Simulation summary

1. Fe₃TlTe₃ in P6₃/m: DFT (LDA) net spin moment 0.87 μB/atom
2. LuVO3 in Pm-3m, on the lattice of PrVO3: SCAN (remark: doubtful) net spin moment 0.40 μB/atom
3. NiO, sheet, -1.2% uniaxial strain in its plane, at right angles to a shortest lattice vector: RPBE net spin moment 0.62 μB/atom
4. V₄CN₃ in Cmmm, on the lattice of Nb4CN3: DFT-PBEsol net spin moment 0.00 μB/atom
5. MgNiTi₂O₆ in R3, at 2.5 GPa: vdW-DF-C09 net spin moment 0.20 μB/atom
6. MgAg₂V₂F₁₄ in C2/m: DFT-r2SCAN net spin moment 0.00 μB/atom
7. 1T-vanadium ditelluride, on the lattice of PtTe2: DFT (LDA) net spin moment 0.51 μB/atom
8. chromium silicon telluride, free-standing 2D crystal, +2% biaxial strain in its plane: DFT-HSE06 net spin moment 0.60 μB/atom
9. Cr₄Mn₄Ge₇ in I4/mmm: DFT-PBE net spin moment 1.16 μB/atom
10. CaMnFeP₂ in I4̄m2, on the lattice of CaMnFeAs2: DFT-PBEsol net spin moment 0.27 μB/atom
11. Mn2FeNi in P4/mmm, -2.25% uniaxial strain along [110], other dimensions held: DFT-PBE net spin moment 1.89 μB/atom
12. Ni₃Fe in R3̄m, -1% biaxial strain in the (0001) plane: DFT-PBE net spin moment 1.06 μB/atom; vs measured: unstrained Fe0.25Ni0.75 (Pm-3m): saturation moment per atom 1.22 μB (single crystal, 300 K, atomically ordered, volume magnetization)
13. MnFe₃ in C2/m, +4.5% uniaxial strain along [001], other dimensions held: DFT-PBE net spin moment 0.00 μB/atom
14. Fe₂GeO in Cmmm: DFT-PBE net spin moment 1.24 μB/atom
15. MnPdNi₆ in P4/mmm: DFT-PBEsol net spin moment 0.81 μB/atom
16. VAsBr, free-standing 2D crystal, on the lattice of TaAsBr: DFT-PBEsol net spin moment 0.16 μB/atom
17. CuInCr4S8 in F-43m: DFT-PBE net spin moment 0.86 μB/atom
18. K₂CuFeH₆ in P4/mmm: AM05 net spin moment 0.17 μB/atom
19. VSnTe₄ in P2/m: DFT (LDA) net spin moment 0.00 μB/atom
20. Fe₂CoCu in Pmmm, on the lattice of Fe2CoPd: WC net spin moment 1.74 μB/atom
21. Cr₄Tl₁₃Sb₄ in I4̄m2: DFT-PBE net spin moment 0.00 μB/atom
22. CoCu in Cmmm: DFT-r2SCAN net spin moment 0.88 μB/atom
23. CdHgNi₄O₈ in I4̄m2: DFT-PBE net spin moment 0.28 μB/atom
24. NaKNiF₄ in I4mm, -2.4% biaxial strain in the (001) plane: PBE+U net spin moment 0.29 μB/atom
25. HgMnTe2 in P-4m2: DFT-PBEsol net spin moment 0.00 μB/atom
26. Mn₃PtNi₂Sb₃ in P3m1: DFT-r2SCAN net spin moment 1.36 μB/atom
27. RuCo₃ in C2/m, on the lattice of FeCo3: DFT-PBEsol net spin moment 0.77 μB/atom
28. CaFe2GeO6 in C2: DFT-r2SCAN net spin moment 0.00 μB/atom
29. Sr₂RuBiO₆ in P4/mmm: DFT-PBE net spin moment 0.20 μB/atom
30. EuFe₂PAs in I4mm, -0.8% uniaxial strain along [100]: DFT-PBE net spin moment 1.36 μB/atom
31. NiFe in C2/m: DFT-PBEsol net spin moment 1.63 μB/atom; vs measured: NiFe (alloy, Fm-3m): saturation moment per atom 1.64 μB (magnetic induction)
32. ScMn2AlAs in I4mm: DFT-r2SCAN net spin moment 0.96 μB/atom